Computed values

## CaMgSi (calcium magnesium silicide) (F-43m, no. 216)
HSE12s results
theoretical direct gap E_g,dir: 1.629 eV
hole effective mass m_h* harmonically averaged over directions: 0.903 m_0
observed: CaMgSi (Pnma): band gap = 0.26 eV (photoemission)

## KHg2AlS4 (potassium mercury aluminum sulfide) (I222, no. 23)
hybrid DFT (HSE06) results
average volume per atom: 27 Å³/atom

## vulcanite CuTe (Pmmn, no. 59), (001) biaxial strain, ε_∥ = +4.5%, ε_⊥ = 0
r2SCAN+D3(BJ) results
remark: doubtful
electronic DOS in a window of about ±0.2 eV centered on the Fermi energy: 0.412 states/eV per atom

## HfTiMoPt (I4/mmm)
hybrid DFT (HSE06) results
electronic DOS in a window of about ±0.4 eV centered on the Fermi energy: 0.497 states/eV per atom
highest phonon frequency at q = 0 for the cell used in the calculation: 278.8 cm^-1
energy of mixing ΔE_mix (reference states: Hf2MoPt and Ti2MoPt, both in space group P4/mmm): 32.95 meV atom⁻¹

## Mg4HgSe2Te3 (Imm2, no. 44)
hybrid DFT (HSE06) results
theoretical band gap: 2.0 eV

## W2RuPt intermetallic (I4/mmm, no. 139)
r2SCAN+SOC results
average volume per atom: 15 Å³/atom

## SrZnSb (strontium zinc antimonide) (P6_3/mmc, no. 194)
DFT (r2SCAN) results
product of resistivity and electron mean free path along the c direction: 37.51 10⁻¹⁶ Ω m²

## SiH3I (Cmc2_1, no. 36), at 4 gigapascals
LDA (VWN) results
theoretical direct gap E_g,dir: 3.752 eV

## La2TiNbGe2 (lanthanum titanium niobium germanide) (P-4m2, no. 115)
HISS results
electronic DOS in a window of about ±0.2 eV centered on the Fermi energy: 0.530 states/eV per atom

## SrCaNCl (R-3m, no. 166)
SCAN+rVV10 results
E_f: -1.8 eV/atom

## BaSeSO6 (R3, no. 146)
optPBE-vdW results
E_f: -1.5 eV/atom

## L12 MnPt3 (Pm-3m, no. 221), (111) biaxial strain, ε_∥ = +2%, ε_⊥ = 0
SCAN results
electronic DOS in a window of about ±0.2 eV centered on the Fermi energy: 0.667 states/eV per atom
⟨v_F⟩: 4.831 10⁵ m/s
spin polarization near the Fermi level: 29.34 %
highest spin moment of any atom: 4.069 Bohr magnetons
ΔE vs. the undeformed cell: 19.10 meV atom⁻¹
avg. in-plane stress (+ = tension): 10.29 GPa
observed: unstrained MnPt3 (Cu3Au type, Pm-3m): ordered moment = 3.6 μB (for Mn, 77 K, atomically ordered)

## Ba2ZrNbO6 (Fm-3m), at 2 GPa
hybrid DFT (HSE06) results
electronic DOS in a window of about ±0.2 eV centered on the Fermi energy: 0.191 states/eV per atom

## LiZrRuSb (F-43m)
PET-OMAD-S (machine-learned potential) results
E_f: -0.6 eV/atom

## Au2GaAlO4 (gold gallium aluminum oxide) (Pmma, no. 51)
PET-OMAD-S (machine-learned potential) results
remark: without LO-TO splitting
maximum zone-center phonon frequency (no LO-TO splitting): 708 cm^-1

## Ba2STe (R3m)
GLLB-SC results
theoretical direct gap E_g,dir: 3.822 eV

## Sc4MgZn3Sn4 intermetallic (Imm2, no. 44)
DFT (PBEsol) results
electronic DOS in a window of about ±0.4 eV centered on the Fermi energy: 0.443 states/eV per atom

## Cu2SiO4 (I-42d), +1.6% biaxial strain in the (001) plane
HSE03 results
remark: doubtful
theoretical band gap: 2.3 eV

## Ga4TeS3 (P3m1, no. 156), (0001) in-plane biaxial strain of -2.25%
r2SCAN+rVV10 results
ΔE vs. the undeformed cell: 10.99 meV atom⁻¹
avg. in-plane stress (+ = tension): -3.414 GPa

## AgCuZnSiSe4 (I-4, no. 82)
HSE03+SOC results
C13: 48.94 GPa
C33: 80.69 GPa
C44: 30.41 GPa
polycrystalline Poisson's ratio ν (Hill average): 0.326
longitudinal wave speed c_L in a polycrystal: 4.162 km/s
v_t (polycrystal): 2.114 km/s

## AlRuAs (aluminum ruthenium arsenide) (P4/nmm, no. 129), using the MgRuAs cell parameters
hybrid DFT (HSE06) results
electronic DOS in a window of about ±0.2 eV centered on the Fermi energy: 0.105 states/eV per atom

## GaAl4P4As (R3m, no. 160), using the GaAl4P4Sb cell parameters
hybrid DFT (HSE06) results
theoretical band gap: 2.1 eV

## YBaCuFeO5 (P4mm), +2% uniaxial strain along [001]
DFT (r2SCAN) results
remark: not the ground state
⟨ε_⊥⟩: -0.313 %

## ScPtGa intermetallic (P-62m, no. 189)
PET-MAD-S 1.6 (machine-learned potential) results
B_0: 119 GPa